TiV<sub>2</sub>C<sub>2</sub> (Immm, orthorhombic)
functional: optB86b-vdW
density of states within about 0.2 eV of the Fermi energy: 0.415 states/eV per atom

Na3Ag3Sb2 (R-3m), +1% uniaxial strain along [0001]
functional: HSE06 hybrid DFT
calculated lowest direct bandgap: 1.083 eV
total energy per atom referenced to zero strain: 0.311 meV per atom
uniaxial normal stress (compression negative): 0.374 GPa

Be<sub>4</sub>CdSSe<sub>4</sub> (Imm2, orthorhombic)
functional: DFT (PBEsol)
hole effective mass m<sub>h</sub>* harmonically averaged over directions: 0.410 m0
Voigt–Reuss–Hill shear modulus: 42.47 GPa
VRH-averaged elastic modulus E: 107.1 GPa
Poisson's ratio (Hill): 0.261
polycrystalline longitudinal sound velocity: 5.388 km s⁻¹

In<sub>3</sub>AlP<sub>2</sub>As<sub>2</sub> (P3m1, trigonal), -1.5% uniaxial deformation along [1-100]
functional: CHGNet 0.3.0 (machine-learned potential)
remark: without LO-TO splitting
highest-frequency Γ mode without LO–TO splitting: 251 cm⁻¹

ZrAgGe2 (P4/nmm)
functional: HSE06 hybrid DFT
Voigt–Reuss–Hill shear modulus: 66.83 GPa
VRH-averaged elastic modulus E: 168.2 GPa
elastic stiffness c11: 195.7 GPa
elastic stiffness c12: 100.8 GPa
elastic stiffness c13: 74.79 GPa
elastic stiffness c33: 162.7 GPa

ScBiO<sub>3</sub> (Cc, monoclinic), (001) plane strained biaxially by +3%, remaining dimensions unchanged
functional: PBE0
calculated E<sub>gap</sub>: 4.91 eV

V<sub>2</sub>GeSi<sub>3</sub> (Amm2, orthorhombic)
functional: PET-MAD-S 1.6 (machine-learned potential)
minimum optical phonon frequency ω<sub>min</sub> at the Γ point (imaginary modes negative): 182.7 cm⁻¹

rock-salt GeSe (Fm-3m)
functional: LDA+SOC
remark: doubtful: the gap is so narrow that the bands may be crossed or inverted
calculated lowest direct bandgap: 0.082 eV
lab value: GeSe (orthorhombic layered, Pnma): smallest direct gap = 1.21 eV (300 K, photoreflectance)

ZrSe<sub>2</sub>I<sub>2</sub> (C2/m, monoclinic), (001) plane strained biaxially by +2%, remaining dimensions unchanged
functional: DD-r2SCANH
calculated lowest direct bandgap: 2.456 eV

VNbWC<sub>3</sub> (I4mm, tetragonal)
functional: PET-MAD-S 1.6 (machine-learned potential)
compression modulus: 270 GPa

chalcopyrite CuBS<sub>2</sub>
functional: r2SCAN+D3(BJ)-ATM
static dielectric constant ε<sub>0</sub>: 9.0

Sr<sub>6</sub>PtAg (Amm2, orthorhombic)
functional: DFT (PBEsol)
minimum optical phonon frequency ω<sub>min</sub> at the Γ point (imaginary modes negative): 37.88 cm⁻¹